Simulation summary

Calculations on Ta3CrO8 [No. 71] with DFT-PBE yield an atomic volume of 12 Å³/atom.
With DFT-PBEsol, we obtain for NbSn2 [No. 70] (+2.4% axial strain in the [001] direction) an atomic volume of 22 Å³/atom. In the lab, unstrained NbSn2 (Fddd) shows a volume of 22.19 Å³/atom (diffraction).
Calculations on Si2CGe [No. 156] (at 4 GPa) with DFT-PBEsol yield an atomic volume of 14 Å³/atom.
Calculations on Cr2OTeI2 [No. 25] with r²SCAN+rVV10 yield an atomic volume of 26 Å³/atom.
Calculations on Na4AsBr [No. 139] with DFT-PBE yield an atomic volume of 29 Å³/atom.
Calculations on ThMoB4 [No. 65] with DFT-PBEsol yield an atomic volume of 11 Å³/atom. In experiments on it, the volume is 11.35 Å³/atom (diffraction).
With MACE-MPA-0 (machine-learned potential), we obtain for Sr2ZrRuO6 [I4/m] an atomic volume of 13 Å³/atom.
Calculations on In4AlP2As3 [R3m] with PET-OMAD-S (machine-learned potential) yield an atomic volume of 26 Å³/atom.